InGaN2 (P3m1)
functional: DFT (PBEsol)
elastic constant C33: 309.5 GPa
elastic constant C44: 59.86 GPa
Poisson's ratio (Hill average): 0.301
Vickers hardness (empirical estimate): 10.77 GPa
longitudinal speed of sound in a polycrystal: 6.161 km/s
transverse speed of sound in a polycrystal: 3.285 km/s

KNaTe (P4/nmm, tetragonal)
functional: DFT-LDA
elastic constant C33: 33.60 GPa
elastic constant C44: 9.93 GPa
Poisson's ratio (Hill average): 0.279
longitudinal speed of sound in a polycrystal: 3.297 km/s
transverse speed of sound in a polycrystal: 1.826 km/s
elastic Debye temperature: 190.3 K

chalcopyrite cadmium silicon arsenide (I-42d, tetragonal)
functional: DFT (PBEsol)
elastic constant C33: 86.60 GPa
elastic constant C44: 43.84 GPa
Poisson's ratio (Hill average): 0.293
longitudinal speed of sound in a polycrystal: 4.662 km/s
transverse speed of sound in a polycrystal: 2.523 km/s
elastic Debye temperature: 291.4 K

AlTiCN (R3m, rhombohedral)
functional: DFT (PBEsol)
elastic constant C33: 517.6 GPa
elastic constant C44: 134.4 GPa
Drude plasma energy (mean over directions): 1.664 eV
Drude plasma energy (in the basal plane): 1.541 eV
Drude plasma energy (along c): 1.885 eV
resistivity times mean free path, ρλ (mean over directions): 64.81 10⁻¹⁶ Ω m²

SrPd2P2 (I4/mmm, tetragonal)
functional: DFT (PBEsol)
elastic constant C33: 203.2 GPa
elastic constant C44: 69.32 GPa
Poisson's ratio (Hill average): 0.294
longitudinal speed of sound in a polycrystal: 5.267 km/s
transverse speed of sound in a polycrystal: 2.847 km/s
elastic Debye temperature: 366.8 K
experiment: Debye temperature 302 K (single crystal, calorimetric, relaxation calorimetry)

AlH3 (R-3c), at 3 GPa
functional: DFT (PBEsol)
elastic constant C33: 142.5 GPa
elastic constant C44: 65.26 GPa
Poisson's ratio (Hill average): 0.117
longitudinal speed of sound in a polycrystal: 8.652 km/s
transverse speed of sound in a polycrystal: 5.701 km/s
elastic Debye temperature: 950.3 K

Ga3AlSb4 (P-4m2, tetragonal)
functional: DFT (PBEsol)
elastic constant C33: 80.70 GPa
elastic constant C44: 38.49 GPa
Poisson's ratio (Hill average): 0.256
Vickers hardness (empirical estimate): 4.629 GPa
longitudinal speed of sound in a polycrystal: 4.233 km/s
transverse speed of sound in a polycrystal: 2.423 km/s

GaAl3As4 (R3m, rhombohedral)
functional: DFT (PBEsol)
elastic constant C33: 140.9 GPa
elastic constant C44: 35.49 GPa
Poisson's ratio (Hill average): 0.263
Vickers hardness (empirical estimate): 6.086 GPa
longitudinal speed of sound in a polycrystal: 5.538 km/s
transverse speed of sound in a polycrystal: 3.141 km/s

alpha-beryllium oxide, -0.5% biaxial strain in the (0001) plane
functional: DFT (PBEsol)
elastic constant C33: 486.4 GPa
elastic constant C44: 136.3 GPa
energy relative to the unstrained cell: 0.721 meV/atom
mean in-plane stress, positive in tension: -2.707 GPa
Poisson's ratio (Hill average): 0.219
longitudinal speed of sound in a polycrystal: 11.93 km/s
experiment: unstrained BeO (P63mc): Poisson's ratio 0.26 (ceramic, 99.5% BeO), longitudinal speed of sound 11910 m/s (porosity 0.006); unstrained BeO (bromellite, P63mc): C33 492 GPa, C44 153 GPa (298 K)

LaRuC (P4/nmm, tetragonal)
functional: r2SCAN meta-GGA
elastic constant C33: 71.08 GPa
elastic constant C44: 11.63 GPa
Drude plasma energy (mean over directions): 3.343 eV
Drude plasma energy (in the basal plane): 3.421 eV
Drude plasma energy (along c): 3.180 eV
resistivity times mean free path, ρλ (mean over directions): 14.67 10⁻¹⁶ Ω m²

MoGeSi (P4/nmm, tetragonal)
functional: DFT (PBEsol)
elastic constant C33: 419.5 GPa
elastic constant C44: 180.3 GPa
Drude plasma energy (mean over directions): 2.312 eV
Drude plasma energy (in the basal plane): 2.143 eV
Drude plasma energy (along c): 2.618 eV
resistivity times mean free path, ρλ (mean over directions): 52.89 10⁻¹⁶ Ω m²

HfTi3Al2C2 (P3m1, trigonal)
functional: DFT (PBEsol)
elastic constant C33: 272.9 GPa
elastic constant C44: 112.2 GPa
Poisson's ratio (Hill average): 0.182
longitudinal speed of sound in a polycrystal: 7.156 km/s
transverse speed of sound in a polycrystal: 4.463 km/s
elastic Debye temperature: 602.9 K

InAlN2 (R-3m, rhombohedral)
functional: DFT (PBEsol)
elastic constant C33: 468.6 GPa
elastic constant C44: 121.8 GPa
Poisson's ratio (Hill average): 0.238
longitudinal speed of sound in a polycrystal: 7.651 km/s
transverse speed of sound in a polycrystal: 4.487 km/s
elastic Debye temperature: 677.9 K

B2AlP2Sb (P3m1)
functional: DFT (PBEsol)
elastic constant C33: 257.8 GPa
elastic constant C44: 63.51 GPa
Poisson's ratio (Hill average): 0.223
Vickers hardness (empirical estimate): 10.98 GPa
longitudinal speed of sound in a polycrystal: 7.267 km/s
transverse speed of sound in a polycrystal: 4.339 km/s

AgNiAl3 (P3m1, trigonal)
functional: DFT (PBEsol)
elastic constant C33: 243.8 GPa
elastic constant C44: 71.48 GPa
Drude plasma energy (mean over directions): 5.491 eV
Drude plasma energy (in the basal plane): 5.782 eV
Drude plasma energy (along c): 4.856 eV
resistivity times mean free path, ρλ (mean over directions): 15.48 10⁻¹⁶ Ω m²

PbHgO2 (R-3m, rhombohedral)
functional: DFT (PBEsol)
elastic constant C33: 191.6 GPa
elastic constant C44: 4.02 GPa
Poisson's ratio (Hill average): 0.416